We ran DFT-PBEsol on CuAu-type In0.5Ga0.5P (under biaxial strain of +2% in the (001) plane, other dimensions fixed) and found that its orientationally averaged effective hole mass (harmonic average) is 0.132 m0, its strain energy is 8.827 meV atom⁻¹ and its average in-plane stress (tensile positive) is 3.023 GPa.
When ordered Cd0.5Zn0.5S in P-4m2, #115 is calculated with DFT-PBEsol, the orientationally averaged effective hole mass (harmonic average) is 0.316 m0.
We ran DFT (LDA) on AlAs (aluminium arsenide) (under an applied pressure of 4 GPa) and found that its orientationally averaged effective hole mass (harmonic average) is 0.244 m0.
When Be2 Ca1 P2 in P-3m1, #164 is calculated with PBEsol+D3(BJ), the orientationally averaged effective hole mass (harmonic average) is 0.263 m0.
We ran DFT-PBE on Al2PSb in P-4m2 (at 1 GPa) and found that its orientationally averaged effective hole mass (harmonic average) is 0.239 m0.
When B1 Ga1 N1 P1 in P3m1, #156 is calculated with DFT-PBE, the orientationally averaged effective hole mass (harmonic average) is 0.396 m0.
When antifluorite sodium monoxide (under an applied pressure of 10 GPa) is calculated with PBE+D3(BJ) (remark: doubtful), the orientationally averaged effective hole mass (harmonic average) is 5.832 m0.
When Ga2 N3 Sc1 in I-4m2, #119 (keeping the Ga2AlN3 lattice) is calculated with DFT-PBEsol, the orientationally averaged effective hole mass (harmonic average) is 0.923 m0.
We ran DFT-PBEsol on antifluorite dirubidium sulfide (ε_biax = -0.8% in the (001) plane) (remark: doubtful) and found that its orientationally averaged effective hole mass (harmonic average) is 2.389 m0.
We ran revPBE on Rb4ICl3 in Pm-3m and found that its orientationally averaged effective hole mass (harmonic average) is 1.277 m0.
When ordered Sc0.5In0.25Al0.25N in Cmmm, #65 is calculated with DFT (r2SCAN), the orientationally averaged effective hole mass (harmonic average) is 0.348 m0.
We ran vdW-DF-cx on HfPtSi in F-43m and found that its orientationally averaged effective hole mass (harmonic average) is 0.453 m0, its modulus of rigidity (Hill average) is 70.34 GPa, its E_VRH is 186.9 GPa, its C11 is 251.9 GPa and its C12 is 146.8 GPa.
We ran DFT-PBEsol on α-elemental boron in R-3m, #166 (ε_biax = -3% in the (0001) plane) and found that its orientationally averaged effective hole mass (harmonic average) is 0.245 m0, its strain energy is 27.33 meV atom⁻¹ and its average in-plane stress (tensile positive) is -20.15 GPa. In experiments on unstrained B (β-rhombohedral, R-3m), the hole mass is 1.8 m_e.
When NaSbF6 (sodium antimony hexafluoride) in Fm-3m, #225 (uniaxial strain ∥ [111]: -1.5%) is calculated with TPSS (remark: doubtful), the orientationally averaged effective hole mass (harmonic average) is 5.554 m0.
We ran DFT-PBEsol on Bi2 Ca1 Mg2 in P-3m1, #164 (under an applied pressure of 1 GPa) and found that its orientationally averaged effective hole mass (harmonic average) is 0.105 m0, its modulus of rigidity (Hill average) is 25.13 GPa, its E_VRH is 62.92 GPa, its C11 is 77.58 GPa and its C12 is 29.61 GPa. Experiment gives Bi2 Ca1 Mg2 (P-3m1) at ambient pressure a hole mass of 0.46 m_e (single crystal, density-of-states mass from room-temperature Seebeck and Hall data).
We ran DFT (r2SCAN) on ordered Sc0.5Ga0.5N in P3m1, #156 and found that its orientationally averaged effective hole mass (harmonic average) is 0.727 m0.
We ran DFT-PBEsol on B1 rubidium fluoride (under an applied pressure of 1 GPa) (remark: doubtful) and found that its orientationally averaged effective hole mass (harmonic average) is 2.508 m0.
We ran MS2 on TiSiC2 in P3m1 (+2.25% uniaxial strain along [11-20], other dimensions held) (remark: doubtful: the k-points may have missed a band edge, or a crossing of bands) and found that its orientationally averaged effective hole mass (harmonic average) is 0.454 m0.
We ran AM05 on stishovite (silicon(IV) oxide) in P42/mnm, #136 (uniaxial strain ∥ [110]: -1.2%) and found that its orientationally averaged effective hole mass (harmonic average) is 1.191 m0.
When 3C-SiC in F-43m (-1.2% uniaxial strain along [110]) is calculated with DFT-PBEsol, the orientationally averaged effective hole mass (harmonic average) is 0.498 m0, the strain energy is 2.416 meV atom⁻¹ and the uniaxial stress (+ tensile, − compressive) is -5.628 GPa. As measured, unstrained SiC (3C, F-43m) has a hole mass of 0.45 m_e.
When Cu1 S2 Sc1 in P3m1, #156 (uniaxial strain ∥ [0001]: +1.6%) is calculated with GLLB-SC, the orientationally averaged effective hole mass (harmonic average) is 0.524 m0.
When InAlO3 in R3m (+1.2% biaxial strain in the (0001) plane) is calculated with DFT-PBE (remark: doubtful), the orientationally averaged effective hole mass (harmonic average) is 1.708 m0.
When rocksalt barium monotelluride (ε_biax = +2% in the (001) plane) is calculated with revPBE, the orientationally averaged effective hole mass (harmonic average) is 0.297 m0.
We ran DFT (LDA) on rocksalt calcium monosulfide in Fm-3m, #225 and found that its orientationally averaged effective hole mass (harmonic average) is 0.446 m0.